TaMnIr2 in Fm-3m by r2SCAN => net magnetization 1.41 μB/atom
Tm5ZrIr6 in Cmmm by r2SCAN => ρ 15.49 g/cm^3, signed distance to the hull of all other phases (positive above) 7 meV/atom, Fermi-level density of states 0.28 per eV per atom
Y2Ru2Si2C in C2/m by r2SCAN => net magnetization 0.00 μB/atom
Fe3Co4Ga in P4/mmm by r2SCAN => cell volume per atom 11.5 A^3/atom
pyrochlore Sc2Si2O7 in Fd-3m, Co interstitial by r2SCAN, against HSE06's band edges => donor level below the CBM 1.35 eV, acceptor charge transition level referenced to the VBM 5.02 eV, deepest defect level measured from the nearest band edge 2.69 eV
BeCdGe2As4 in I-4 by r2SCAN => ρ 5.24 g/cm^3, signed distance to the hull of all other phases (positive above) 39 meV/atom, energy of cohesion 3.17 eV atom⁻¹
LaBi3S6 in P21/m by r2SCAN => ρ 5.99 g/cm^3, signed distance to the hull of all other phases (positive above) -5 meV/atom, energy of cohesion 3.79 eV atom⁻¹
RbCuPdS5 in P21/m by r2SCAN+rVV10 => m*_e along the lightest axis 1.68 m_0, heaviest principal electron mass 2.79 m_0, electron DOS mass 4.88 m_0, vertical energy gap from the conduction band edge to the next band up 0.04 eV, minimum interband spacing to the next-higher band over near-edge electron states 0.00 eV, abs(E_c↑ − E_c↓) 0.00 eV
La3IrPt in R3, (10-11) surface by r2SCAN => specific surface energy 0.78 J m-2
alpha-Cu3V2O8 in P-1 by r2SCAN+U+rVV10 => cell volume per atom 11.7 A^3/atom; vs experimental value: volume = 11.98 Å³/atom (diffraction)
CrPt2 in I4/mmm by r2SCAN => elastic shear modulus 109 GPa, Young's modulus E 281 GPa
spinel Y2CdSe4 in Fd-3m by r2SCAN => E_f -1.79 eV atom⁻¹
SnTe5 in P2/m by r2SCAN+rVV10 => ρ 6.51 g/cm^3, signed distance to the hull of all other phases (positive above) 42 meV/atom, energy of cohesion 2.72 eV atom⁻¹, Fermi-level density of states 0.40 per eV per atom
Zr3O in R32 by r2SCAN => net magnetization 0.00 μB/atom
SrAg6Sn2 in P4/mmm by r2SCAN => ρ 8.13 g/cm^3, signed distance to the hull of all other phases (positive above) 37 meV/atom, energy of cohesion 3.01 eV atom⁻¹, Fermi-level density of states 0.27 per eV per atom
Cd3Zn12RuSe16 in I-42m by r2SCANh => net magnetization 0.06 μB/atom
ScPtP in P-6m2 by r2SCAN => cell volume per atom 17.0 A^3/atom
Pb5Zr2Ti3O15 in Cm by r2SCAN => elastic shear modulus 43 GPa, Young's modulus E 111 GPa
V5W5Si6 in Cm by r2SCAN => E_f -0.41 eV atom⁻¹
Cd3TeS2 in Fdd2 by r2SCAN+rVV10 => cell volume per atom 27.9 A^3/atom
PdV2O6 in C2/c by HSE06 => calculated energy band gap 2.01 eV
SrMgO2 in P3_121 by HSE06 => calculated energy band gap 4.79 eV
CuCd2AlSe4 in I-4 by an optimally tuned hybrid (PBE-based, with a spin-orbit correction) => offset of the lowest direct gap above the band gap, calculated with the optimally tuned hybrid 0.00 eV
(-311) Hf14ZrOsO32 surface in P1 by r2SCAN => specific surface energy 1.46 J m-2